C in R-3m, rhombohedral, nanosheet, 5 layers thick
functional: rev-vdW-DF2
cleavage energy: 0.38 J m⁻²

rock-salt TlBr in Fm-3m
functional: DFT-PBEsol
volume: 35.3 Å³/atom
experimental value: TlBr (Pm-3m): volume = 31.52 Å³/atom (diffraction)

ScGa2PO7 in Cm, monoclinic
functional: DFT-PBEsol
remark: doubtful: it includes the strain energy of another functional's geometry
E_mix (ref. Ga3PO7 and Sc3PO7, both R3m): -2.032 meV atom⁻¹

MoSi2-type Au2Al in I4/mmm
functional: DFT-PBEsol
volume: 16.1 Å³/atom